First-principles data

| Formula | Symmetry | System | experiment | Functional | Remark | Result |
|---|---|---|---|---|---|---|
| hexagonal Mo2SSe2Te | P-6m2 | neutral vacant Mo site (next to 3 Se and 3 Te), supercell of 36 atoms | - | PBEsol+DMFT | - | long-time d-shell moment in the paramagnet (maximum over sites) 0.238 μB; maximum instantaneous local moment of a d shell 1.808 μB |
| La2NBi | P4/nmm | (100) surface, 11.9 Å film | - | r²SCAN | doubtful: the gap is so narrow that the bands may be crossed or inverted | calculated smallest direct gap 0.082 eV |
| tetragonal FeNi2Pt | P4/mmm | - | - | r²SCAN | - | electronic density of states near the Fermi level (within about 0.4 eV) 0.606 states/eV per atom; electron spin polarization in an energy window around EF -60.39 %; largest on-site spin moment 3.375 μB |
| rhombohedral Ca3Cu4 | R-3 | Au on the Cu site (site 1 of 3), site fraction 1/16 | - | WC | - | electronic density of states near the Fermi level (within about 0.4 eV) 0.455 states/eV per atom |
| trigonal Rb6Se5Te | P31m | - | - | GGA-PBEsol | - | conduction-band effective mass 0.26 m_e |
| tetragonal FeLaSi3 | I4mm | - | - | GGA-PBEsol | - | elastic modulus C33 218.8 GPa; elastic modulus C44 75.35 GPa; ν (Hill average) 0.245; longitudinal wave speed cL in a polycrystal 6.318 km/s; transverse elastic wave velocity in the polycrystal 3.669 km/s; Debye temperature from elastic wave velocities 475.6 K |
| tetragonal AlY2Zn2 | P4/mbm | (100) facet, 10.4 Å slab | - | HSE12 | doubtful: it includes the strain energy of another functional's geometry | surface energy σ 1.25 J/m² |
| chalcopyrite zinc tin antimonide | - | - | band gap = 0.4 eV | M08-SO | - | calculated largest gap near EF 2.011 eV; calculated E_LUMO − E_HOMO 2.011 eV |
| TaS2 | R-3m | Nb substituting for Ta, 1 in 8 | - | PET-MAD-S 1.6 (machine-learned potential) | doubtful: it includes the strain energy of another functional's geometry | substitutional energy -0.01 eV |
| orthorhombic GeY | Pnma | (100) facet, 7.9 Å slab | - | LDA | - | electronic density of states near the Fermi level (within about 0.2 eV) 0.737 states/eV per atom |
| La4YIn5 | P4/mmm | (110) surface, 8.1 Å film | - | HSE | doubtful: the cell's symmetry or starting geometry may have kept it from a lower structure | E_vac − EF 3.41 eV |
| trigonal AlAsSSi | P3m1 | two-dimensional structure, 2 monolayers | - | HSEsol | doubtful | conduction band minimum below the vacuum level 4.63 eV |
| rhombohedral C2MgNa2O6 | R-3 | B on the C site, site fraction 1/8 | - | r²SCAN | - | a-axis lattice constant 4.940 Å; c lattice constant 16.19 Å; average distance from the impurity site to the 3 nearest atoms 1.355 Å; relative change in mean atomic volume 0.781 % |
| A15 Mo3Pt | Pm-3n | - | - | EAM (force field) | - | bulk modulus K 260 GPa |
| Zn2OS | I-42d | (110) surface, 7.0 Å film | - | rMS-RPBEl | - | conduction band minimum below the vacuum level 3.79 eV |
| monoclinic BiFO3S | P21/m | (010) facet, 14.2 Å slab | - | GGA-PBEsol | - | conduction band minimum below the vacuum level 3.33 eV |
| Mn2FeAs | F-43m | neutral Mn vacancy (next to 4 Fe and 4 Mn), 32-atom cell, from the pure elements | - | GGA-PBEsol | doubtful | defect formation energy 0.31 eV |
| cubic Be3Te4Zn | P-43m | Au on the Be site, site fraction 1/12 | - | PET-OMat-S+D3(BJ) (machine-learned potential) | - | substitutional energy 0.88 eV |
| monoclinic C2PS3Y6 | C2/m | - | - | r2SCAN+SOC | - | atomic volume 20.1 A^3/atom |
| tetragonal Ga3GePd4Y2 | P-4m2 | - | - | GGA-PBEsol | - | electronic density of states near the Fermi level (within about 0.4 eV) 0.497 states/eV per atom |
| monoclinic Pt3Si | C2/m | - | a = 7.724, b = 7.767, c = 5.39 Å (on the paper's own axes) | r²SCAN | - | a-axis lattice constant 7.689 Å; unit-cell edge length b 7.857 Å; c lattice constant 5.387 Å |
| Cr4ZnGaS8 | I-4m2 | neutral Cr vacancy, 28-atom cell, from the pure elements | - | MACE-MPA-0 (machine-learned potential) | - | defect formation energy 2.02 eV |
| Fe4Si3Ge | Im-3m | - | - | HSE | doubtful: it includes the strain energy of another functional's geometry | E_mix (ref. FeSi and FeGe, both Pm-3m) 33.30 meV per atom |
| tetragonal BaMg2P2 | I4/mmm | - | - | HSE | - | calculated largest gap near EF 1.339 eV; calculated E_LUMO − E_HOMO 1.339 eV |
| tetragonal BiV2 | I4/mmm | - | - | PBEsol+DMFT | - | long-time d-shell moment in the paramagnet (maximum over sites) 0.306 μB; maximum instantaneous local moment of a d shell 1.981 μB; quasiparticle mass enhancement 1/Z 1.423 |
| rhombohedral AsAu3Mg4 | R-3m | - | - | PET-MAD-S 1.6 (machine-learned potential) | - | formation energy from the elements -0.54 eV atom⁻¹ |
| rhombohedral F6MnNi | R-3 | (11-20) facet, 4.9 Å slab | - | HISS | - | E_vac − E_VBM 10.90 eV |
| Y2AgNi3Ge4 | C222 | Al substituting for Ge (site 2 of 3), 1 in 12 | - | vdW-DF-C09 | - | electronic density of states near the Fermi level (within about 0.4 eV) 0.481 states/eV per atom |
| tetragonal Ir2La2P3Pt2 | I-4m2 | - | - | PET-MAD-S 1.6 (machine-learned potential) | - | arithmetic mean of the Voigt and Reuss shear moduli 56.22 GPa; E_VRH 147.9 GPa; elastic modulus C11 216.9 GPa; elastic modulus C12 95.55 GPa; elastic modulus C13 92.64 GPa; elastic modulus C33 208.4 GPa |
| tetragonal U2W | I4/mmm | (100) facet, 8.5 Å slab | - | r²SCAN | - | surface energy σ 2.31 J/m² |
| hexagonal NiPdSi | P-62m | - | - | LDA | - | atomic volume 12.1 A^3/atom |
| Pd3AuSn2Sb6 | R-3 | Cd substituting for Pd, 1 in 6 | - | r²SCAN | - | electronic density of states near the Fermi level (within about 0.4 eV) 0.440 states/eV per atom |